crystal & symmetry & method & volume [A^3/atom] & experimental value \\
\hline
Nd3MnBi5 & P63/mcm & r2SCAN+rVV10 & 28.7 & volume 28.09 Å³/atom (193 K, diffraction) \\